With HSE06+D3(BJ), we obtain for ScCuP2Se6 (P-31c, trigonal) (constrained to the ScAgP2Se6 lattice) a calculated smallest direct gap of 1.930 eV. With r2SCAN meta-GGA, we obtain for V4Mo3Ru2 (P-3m1, trigonal) (at p = 4 GPa) a change in volume of -1.488 %. With HSE06+D3(BJ), we obtain for HfTaS2Se2 (C2/m, monoclinic) (-1.5% equibiaxial strain in (100)) a density of states within about 0.2 eV of the Fermi level of 0.245 states/eV per atom. Calculations on Ca3Ga2O6 (I4/mmm, tetragonal) (ε_[100] = -2%, uniaxial) with r2SCAN meta-GGA yield a lattice constant c of 19.08 Å, a density of 4.362 g/cm³, a mean distance to the nearest neighbour of 2.007 Å, a shortest distance from O to its first shell of neighbours of 1.861 Å, a longest distance from O to its first shell of neighbours of 1.947 Å and a mean transverse strain of 0.946 %. Calculations on TaNO2F6 (C2/m) with HSE06+BSE yield a binding energy of the lowest direct exciton of 3.212 eV, an energy of the lowest bright exciton of 4.163 eV and a refractive index at 589 nm with excitons of 1.609. With PET-MAD-S 1.6 (machine-learned potential), we obtain for hcp Al a shear modulus (Hill average) of 30.12 GPa, a Young's modulus (Hill average) of 80.91 GPa, an energy relative to the Pm-3n structure of -61.05 meV/atom, a Poisson's ratio (Hill average) of 0.343, a longitudinal speed of sound in a polycrystal of 6.714 km/s and a transverse speed of sound in a polycrystal of 3.280 km/s. Experimentally, Al (Fm-3m) has a Young's modulus of 70.6 GPa, a Poisson's ratio of 0.34, a longitudinal speed of sound of 6220 m/s and a transverse speed of sound of 3.111 km/s (298 K, quasi-isotropic). Experimentally, Al (fcc, Fm-3m) has a shear modulus of 26 GPa. Calculations on rutile VO2 with r2SCAN meta-GGA yield a lattice constant a of 4.540 Å, a lattice constant c of 2.831 Å, a density of 4.722 g/cm³, a mean distance to the nearest neighbour of 1.910 Å, a shortest distance from V to its first shell of neighbours of 1.910 Å and a longest distance from V to its first shell of neighbours of 1.928 Å. Experimentally, it has a = 4.556, c = 2.86 Å (rutile, high-temperature form) and a density of 4.65 g/cm³ (tetragonal, theoretical density). Calculations on Ti2Pt3S4Se6 (P3m1) with rev-vdW-DF2 yield a density of states within about 0.4 eV of the Fermi level of 0.384 states/eV per atom. Calculations on Sr2AlNbO6 (P4/mmm) (P4/mmm order with 67% unlike pairs) with HSE06+BSE yield a binding energy of the lowest direct exciton of 0.515 eV and a refractive index at 589 nm with excitons of 2.156. With TASK, we obtain for SnGeSe4 (P-42c, tetragonal) a hole mass (harmonic mean over directions) of 0.457 m_e. Calculations on ZrCo5 (Cmmm, orthorhombic) with LDA (VWN) yield a net moment of 0.9 μB/atom. With DFT (PBEsol), we obtain for Cu9NTe3 (Pm-3m, cubic) a Poisson's ratio (Hill average) of 0.435, a longitudinal speed of sound in a polycrystal of 3.855 km/s, a transverse speed of sound in a polycrystal of 1.307 km/s and an elastic Debye temperature of 178.1 K. With PBEsol+DMFT, we obtain for Pt2NiAl3 (I-42d, tetragonal) a largest lasting moment of a d shell in the paramagnet of 0.172 μB, a largest instantaneous moment of a d shell of 1.030 μB and a mass enhancement of the quasiparticles of 1.343. Calculations on Ta3TiRh4Cu16 (P-43m, cubic) (at p = 2 GPa) with r2SCAN meta-GGA yield a lattice constant a of 6.689 Å, a density of 11.20 g/cm³, a mean distance to the nearest neighbour of 2.487 Å, a shortest distance from Ta to its first shell of neighbours of 2.773 Å, a longest distance from Ta to its first shell of neighbours of 2.885 Å and a change in volume of -0.947 %. With DFT (PBEsol), we obtain for layered perovskite Sr2MoO4 (I4/mmm) a density of states within about 0.2 eV of the Fermi level of 0.371 states/eV per atom. With DFT (PBEsol), we obtain for Rb3NbO4 (I-42m) a mean electron mass of 0.57 m_e. With SevenNet-l3i5 (machine-learned potential), we obtain for ReFeAl (I4mm, tetragonal) (remark: doubtful: it relaxed to a cell whose proportions differ from the given one's by over 8%) an energy of formation of -0.3 eV/atom. Calculations on Co4AuGa5 (P4/mmm, tetragonal) with SevenNet-l3i5 (machine-learned potential) yield an energy of formation of -0.2 eV/atom. Calculations on La2TaNbO8 (C2, monoclinic) with SevenNet-l3i5 (machine-learned potential) yield an energy of formation of -3.2 eV/atom. Calculations on BeMg2Te2Se (Cm, monoclinic) with mBEEF (remark: doubtful: it includes the strain energy of another functional's geometry) yield an energy of formation of -0.9 eV/atom. Calculations on C6Ge3Si5 (R3m, rhombohedral) with PET-OMAD-S (machine-learned potential) (remark: without LO-TO splitting) yield a top optical phonon of 1103 cm-1. Calculations on Ca2Co2CuO5 (Amm2) (+2% biaxial strain in the (001) plane) with DFT (PBEsol) yield a calculated band gap of 0.0 eV. With AM05, we obtain for InAl5N5Sb (Cm, monoclinic) a calculated band gap of 0.0 eV. Calculations on Ca2PdH4 (I4/mmm, tetragonal) with DSH yield a calculated smallest direct gap of 1.384 eV. With DFT-LDA, we obtain for Nb2MoWSe8 (Pm) (+2% biaxial strain in the (001) plane, other dimensions held) a calculated band gap of 0.0 eV. With r2SCAN meta-GGA, we obtain for Mn2C (P63/mmc, hexagonal) an elastic constant C33 of 795.1 GPa, an elastic constant C44 of 221.4 GPa, a Poisson's ratio (Hill average) of 0.221, a longitudinal speed of sound in a polycrystal of 9.148 km/s, a transverse speed of sound in a polycrystal of 5.475 km/s and an elastic Debye temperature of 877.5 K. With N12, we obtain for Ti2Sn (P63/mmc) (-1.2% biaxial strain in the (10-10) plane) a volume of 17 Å³/atom. Experiment gives unstrained Ti2Sn (P63/mmc) a volume of 17.81 Å³/atom (diffraction). Calculations on A15 V3Pt (Pm-3n) (at 1.5 GPa) with revTPSS yield a density of states within about 0.2 eV of the Fermi level of 1.430 states/eV per atom. With DFT (PBEsol), we obtain for an ultrathin sheet of Ge2Bi2Se5 (ε_biax = -0.5% in plane) an energy relative to the unstrained cell of 0.521 meV/atom and a mean in-plane stress, positive in tension of -0.811 N/m. With HSE06@PBE, we obtain for PbHgS2 (P3m1, trigonal) (at p = 2 GPa) a calculated smallest direct gap of 1.766 eV. With HSE06 hybrid DFT, we obtain for ZnNiO2 (R3m, rhombohedral) (udud magnetic order) a largest spin moment on one atom of 1.723 μB. Calculations on GeSi8C (R3m, rhombohedral) with MS2 yield a calculated band gap of 0.0 eV.